We ran r2SCAN+U+rVV10 on titanium monochloride in No. 12 and found that its calculated E$_{g}$ is 0.00 eV. When V4WO13 in Pmm2 (no spin) is calculated with r2SCAN meta-GGA, the crystal density is 4.26 g/cm3 and the atomization energy per atom is 5.95 eV per atom. We ran r2SCAN+rVV10 on Gd2Mn2Cl in P63/mmc and found that its incompressibility is 48 GPa. We ran r2SCAN+rVV10 on CaNiGa$_{2}$ in No. 63 and found that its crystal density is 5.59 g/cm3, its E$_{hull}$ (compound itself excluded from the hull) is 5 meV/atom, its atomization energy per atom is 3.83 eV per atom and its total density of states (TDOS) at E$_{F}$ is 0.44 per eV per atom. We ran r2SCAN meta-GGA on Ba$_{8}$PdTe$_{5}$O$_{24}$ in No. 160 and found that its crystal density is 6.41 g/cm3, its E$_{hull}$ (compound itself excluded from the hull) is 30 meV/atom and its atomization energy per atom is 4.70 eV per atom. When Ga$_{2}$SbAs in No. 26 is calculated with r2SCAN+rVV10, the crystal density is 5.50 g/cm3, the E$_{hull}$ (compound itself excluded from the hull) is 36 meV/atom and the atomization energy per atom is 3.27 eV per atom. When cubic lithium bismuthide in No. 225 is calculated with r2SCAN meta-GGA, the calculated E$_{g}$ is 0.76 eV. Measurements on Li3Bi (Fm-3m) find a band gap of 0.7 eV (thermal gap). When YNi12 in I4/mmm is calculated with DFT (PBE), the largest atomic magnetic moment is 0.52 Bohr magnetons, the net magnetization is 0.41 T, the absolute DOS spin polarization at E$_{F}$ is 76 % and the FM stabilisation energy against the most favourable competing order is 19 meV per magnetic atom. When vanadium antimonate in No. 65 (start: HSE06) is calculated with spin-polarised G₀W₀@HSE06 (with PBE+U's spin-orbit coupling added), the HSE06+G0W0 band gap with spin-orbit coupling is 3.09 eV, the splitting between majority- and minority-spin CBMs (HSE06-based G0W0, SOC included) is 0.00 eV and the E(lowest empty d) − E$_{CBM}$ (G₀W₀/HSE06 + SOC) is 0.61 eV. When CuMnO$_{2}$ in No. 12 is calculated with r2SCAN+rVV10, the crystal density is 5.53 g/cm3, the E$_{hull}$ (compound itself excluded from the hull) is 9 meV/atom and the atomization energy per atom is 4.87 eV per atom. When it is measured, the density is 5.3 g/cm³ (crednerite). When K2Na4Te3 in I4/mmm is calculated with DD-r2SCANH with spin-orbit coupling, the calculated E$_{g}$ is 3.53 eV. When CsInSnCl6 in P21/c is calculated with HSEsol, the calculated lowest direct bandgap is 4.51 eV, the calculated electronic band gap E$_{g}$ with SOC included is 4.47 eV, the crystal density is 3.53 g/cm3 and the E$_{hull}$ (compound itself excluded from the hull) is 6 meV/atom. When WNiP in No. 129 is calculated with r2SCAN meta-GGA, the mean atomic volume is 12.3 A^3/atom. We ran r2SCAN+rVV10 on VNiSb in F-43m and found that its calculated E$_{g}$ is 0.00 eV. When KRuBr$_{6}$ in No. 216 is calculated with r2SCAN meta-GGA, the crystal density is 3.72 g/cm3, the E$_{hull}$ (compound itself excluded from the hull) is 30 meV/atom and the atomization energy per atom is 2.61 eV per atom. When TiSnO3 in R-3 is calculated with r2SCAN+U, the calculated lowest direct bandgap is 1.94 eV. We ran r2SCAN+U on Li$_{2}$CoO$_{3}$ in No. 12 and found that its crystal density is 4.20 g/cm3 and its E$_{hull}$ (compound itself excluded from the hull) is -11 meV/atom. We ran r2SCAN+U+rVV10 on FeCr$_{2}$Cl$_{6}$ in No. 58 and found that its net magnetic moment μ is 0.44 μB/atom. We ran r2SCAN meta-GGA on K$_{5}$Ag$_{3}$F$_{12}$ in No. 2 and found that its crystal density is 3.68 g/cm3, its E$_{hull}$ (compound itself excluded from the hull) is -1 meV/atom, its atomization energy per atom is 3.36 eV per atom and its total density of states (TDOS) at E$_{F}$ is 0.18 per eV per atom. We ran r2SCAN+rVV10 on Tl$_{3}$CdSbO$_{5}$ in No. 2 and found that its E$_{form}$ is -1.21 eV per atom. We ran DFT (PBE) on Ce$_{2}$CoIn$_{8}$ in No. 123 and found that its calculated E$_{g}$ is 0.00 eV. In experiments on it, the band gap is 0 eV (a metal, no gap). We ran r2SCAN+D3 on C$_{2}$H$_{4}$O$_{2}$Se in No. 4 and found that its crystal density is 2.08 g/cm3. We ran r2SCAN+rVV10 with independent particles and G0W0's gap, at long wavelengths on MgIn2Se4 in C2/m (gap: G0W0, wavelength: 589, thickness: 500) and found that its zero-frequency IPA refractive index n(0) is 2.45 and its static birefringence Δn (IPA) is 0.051. We ran r2SCAN+rVV10 on BaCaCl2F2 in P4mm and found that its mean atomic volume is 19.9 A^3/atom. We ran HSE06 hybrid DFT on inverse trirutile Cr$_{2}$TeO$_{6}$ and found that its calculated lowest direct bandgap is 3.46 eV. We ran r2SCAN meta-GGA on MnRhIr$_{2}$Si$_{2}$ in No. 31 and found that its mean atomic volume is 13.9 A^3/atom. We ran r2SCAN+U on AgNiF6 in P-1 and found that its mean atomic volume is 12.1 A^3/atom. We ran r2SCAN meta-GGA on AlGeSbO$_{6}$ in No. 149 and found that its calculated lowest direct bandgap is 2.28 eV. We ran r2SCAN meta-GGA on LiZrSb in P4/nmm and found that its E$_{form}$ is -0.57 eV per atom. We ran r2SCAN meta-GGA on RbNa$_{2}$ScF$_{6}$ in No. 146 and found that its crystal density is 3.23 g/cm3, its E$_{hull}$ (compound itself excluded from the hull) is 30 meV/atom and its atomization energy per atom is 4.74 eV per atom. When stannite Cu$_{2}$HgSnSe$_{4}$ in No. 121 is calculated with r2SCAN meta-GGA, the crystal density is 6.41 g/cm3, the E$_{hull}$ (compound itself excluded from the hull) is -1 meV/atom, the atomization energy per atom is 3.04 eV per atom and the total density of states (TDOS) at E$_{F}$ is 0.01 per eV per atom. When Cu2HgSnSe4 (I-42m) is measured, the density is 6.531 g/cm³ (stannite, 300 K, X-ray). We ran r2SCAN meta-GGA on RePt$_{2}$Ag in No. 166 and found that its crystal density is 18.41 g/cm3, its E$_{hull}$ (compound itself excluded from the hull) is 129 meV/atom, its atomization energy per atom is 5.46 eV per atom and its total density of states (TDOS) at E$_{F}$ is 0.90 per eV per atom.